compound; symmetry; system; theory; remark; result; measured
Ag1 Cl6 Cu5; P3m1, No. 156; +1.5% [11-20] uniaxial strain; LDA; doubtful; cell length c 18.96 Å; -
Mo2 S8 Sn1 Ti1; C2/m, No. 12; under uniaxial strain of +2.25% in the [100] direction, other dimensions fixed; r²SCAN; -; density of states within about 0.4 eV of the Fermi energy 0.463 states/eV per atom; -
Cu4 Mg1 O5; R3m, No. 160; -; GGA-PBE; -; "mass per unit volume 5.063 g/cm³; average nearest-neighbour interatomic distance 1.957 Å; lattice parameter a 3.224 Å; cell length c 39.18 Å; avg. NN distance at the Cu site (4 neighbors) 1.970 Å"; -
trigonal selenium; P3_221, No. 154; 1.5 GPa; LDA; -; computed E_g (direct) 0.227 eV; Se (P3221) at ambient pressure: smallest direct gap 1.95 eV (at an unstated temperature)
Bi1 Sb3 Te6; -; ultrathin sheet; LDA; -; EA 4.74 eV; -
ordered Ba0.5Sr0.5HfO3; P4/mmm, No. 123; (001) plane strained biaxially by +1.6%; GGA-PBE; -; "strain energy 7.706 meV per atom; average of the two in-plane principal stresses (tension taken as positive) 5.404 GPa"; -
bcc tungsten; -; -; GGA-PBE; -; second-order elastic constant C44 144.5 GPa; C44 151.4 GPa (cubic, single crystal, 293 K)
C1 Si3; P-4m2, No. 115; +4.5% [100]/[001] shear strain; MEAM (force field); -; "strain energy 8.274 meV per atom; shear stress 3.860 GPa"; -
PaOBr3 (protactinium oxytribromide); C2/m, No. 12; -; optB88-vdW; -; computed E_g (direct) 1.792 eV; -
In; I4/mmm; -; GGA-PBEsol; -; "density of states within about 0.2 eV of the Fermi energy 0.445 states/eV per atom; average Fermi velocity 15.27 10⁵ m/s; E_VRH 13.18 GPa; second-order elastic constant C11 49.43 GPa; second-order elastic constant C12 40.10 GPa; second-order elastic constant C13 43.22 GPa"; Young's modulus 10.8 GPa (face-centred tetragonal), C11 44.5 GPa (single crystal, 293 K), C12 40.06 GPa (bct, single crystal, 300 K), C13 41.51 GPa (bct, single crystal, 300 K)
D023 HfAl3; I4/mmm; -; WC; -; atomic volume 16.8 Å^3/atom; -
TiMoCN; R3m; -; GGA-PBE; -; "density of states within about 0.2 eV of the Fermi energy 0.393 states/eV per atom; average Fermi velocity 5.160 10⁵ m/s"; -